DFT results

Pb7S4Se3 (C2/m), As substituting for Se (site 2 of 2), 1 in 9; HSE; ΔE_sub: 1.9 eV
LiTaRuSi (F-43m), point defect Si_Ru^×, simulation box of 32 atoms; r²SCAN; mean radial displacement of the defect's first coordination shell (positive outward): -0.020 Å; largest displacement magnitude among host-lattice atoms: 0.049 Å
FeCo5Ni12 (Cmmm), (010) slab, slab thickness = 10.5 Å; HSE12; electronic density of states near the Fermi level (within about 0.2 eV): 0.167 states/eV per atom; spin polarization ratio near the Fermi energy: 29.37 %; maximum site-projected spin moment: 3.406 Bohr magnetons
ScIrGa (Pnma); r²SCAN; electronic density of states near the Fermi level (within about 0.4 eV): 0.503 states/eV per atom
VCl3 (C2/m); HSE06+D3(BJ) (remark: doubtful); calculated Eg: 2.5 eV; vs observed: VCl3 (R-3): band gap 2.08 eV (film, 1 layer, 4.3 K, scanning tunnelling spectroscopy)
SnPtO4 (P2/m), point defect V_O^× (next to 2 Pt and 1 Sn), 24 atoms per supercell, pure elements as reference; BLYP (remark: doubtful: it includes the strain energy of another functional's geometry); E_f: 2.4 eV
HfNi4Au (F-43m); r²SCAN; length of lattice vector a: 6.749 Å
Pt2Zn3Sn2 (P6_3/mmc); r²SCAN; length of lattice vector a: 4.333 Å; cell length c: 15.62 Å
TaNb2WS8 (Pmm2), As substituting for S (next to 1 Nb and 2 Ta), 1 in 16; r2SCAN+rVV10; length of lattice vector a: 3.304 Å; cell length b: 12.36 Å; cell length c: 5.719 Å; mean dopant-site bond length (CN = 3): 2.585 Å; volumetric strain based on volume per atom: 0.665 %
Cu8Li5Zn (C2/m); PET-MAD-S 1.6 (machine-learned potential); vt (polycrystal): 2.235 km/s; Debye temperature from elastic wave velocities: 325.7 K
CuO (P4_2/mmc); GGA-PBEsol; electronic density of states near the Fermi level (within about 0.4 eV): 0.569 states/eV per atom
Ba4Cu2O4IClBr2 (Amm2); r²SCAN; average volume per atom: 24 A^3/atom
Nb2CuAl3 (P6_3/mmc), (10-10) slab, slab thickness = 13.3 Å; r²SCAN; avg. NN distance rNN: 2.604 Å; separation of the film's two opposite outermost atomic planes: 12.23 Å; minimum atomic pair distance r_min: 2.428 Å
Fe3Co3Pt2Ni2 (P4mm), (110) slab, slab thickness = 3.9 Å; EAM (force field); specific surface energy: 2.1 J/m^2
CaSiN2 (Pna2_1), point defect Ge_N (site 2 of 2), substitution level 1/16; HSE (remark: doubtful: it includes the strain energy of another functional's geometry); ΔE_sub: 5.6 eV
Ta3NbNi4 (I4mm); GGA-PBEsol; electronic density of states near the Fermi level (within about 0.4 eV): 0.588 states/eV per atom; G_Hill: 82.97 GPa; E_Hill: 221.7 GPa; maximum zone-centre vibrational frequency of the computational cell: 234.4 cm-1; ΔH_mix relative to TaNi (P4/nmm) and NbNi (P4/nmm): 0.088 meV atom⁻¹; Voigt-Reuss-Hill Poisson ratio ν_VRH: 0.336
NaH2I (P21/m); LDA (remark: without LO-TO splitting); ω_max(Γ): 3953 cm-1
MgHg3Te4 (R3m), (11-20) slab, slab thickness = 6.9 Å; HSEsol (remark: doubtful: it includes the strain energy of another functional's geometry); specific surface energy: 0.3 J/m^2
K2PdS2 (Immm), (100) slab, slab thickness = 10.8 Å; HSE; CBM depth below vacuum: 2.2 eV
Y2IrGa (P4/mmm), neutral N interstitial, 32-atom cell, from the pure elements; HSE (remark: doubtful: it includes the strain energy of another functional's geometry); E_f: -1.6 eV
PdNiIn3 (P-3m1), (10-10) slab, slab thickness = 3.8 Å; HSEsol (remark: doubtful: it includes the strain energy of another functional's geometry); specific surface energy: 1.4 J/m^2
Ga4Al4Se7S (P3m1), point defect V_Ga^× (site 1 of 4), simulation box of 48 atoms; r2SCAN+D3(BJ)-ATM (remark: doubtful: the moment doesn't fit the electron count, so bands are partly filled on this k-mesh); total spin moment ms of the cell: 0.625 Bohr magnetons; maximum site-projected spin moment: 0.043 Bohr magnetons
MgHg4SeTe4 (Imm2), point defect V_Hg^× (site 4 of 4), simulation box of 30 atoms; r²SCAN; mean radial displacement of the defect's first coordination shell (positive outward): -0.182 Å; largest displacement magnitude among host-lattice atoms: 0.283 Å
Pb3STeSe (C2/m); vdW-DF-cx (remark: doubtful); electron band mass: 0.12 mₑ
Ca2LaAu2, film, in (101) orientation,, film thickness ~8 Å, plane indexed on the ordered lattice, Sr replacing the outermost Ca atoms; rMS-RPBEl; calculated Eg: 0.0 eV
YLuO3 (R-3), (0001) slab, slab thickness = 14.9 Å; HSE; valence band maximum below the vacuum level: 4.3 eV
NiCu2Si (I-4m2), (100) slab, slab thickness = 9.0 Å; r²SCAN; specific surface energy: 1.7 J/m^2
YTiSi2O7 (C2); HLE17; maximum site-projected spin moment: 0.948 Bohr magnetons
LaTiO3 (R-3c); BEEF-vdW; electronic density of states near the Fermi level (within about 0.4 eV): 0.536 states/eV per atom
YPt6B2 (P-31m), point defect C_B, substitution level 1/6; r²SCAN; length of lattice vector a: 5.550 Å; cell length c: 5.508 Å; mean dopant-site bond length (CN = 6): 2.107 Å; volumetric strain based on volume per atom: -0.180 %
La3PdGa3Ge2 (P-62m); HSE; electronic density of states near the Fermi level (within about 0.2 eV): 0.331 states/eV per atom
Ti3In2 (R-3m), (0001) surface, 9.8 Å film; PBEsol+DMFT; calculated Eg: 0.0 eV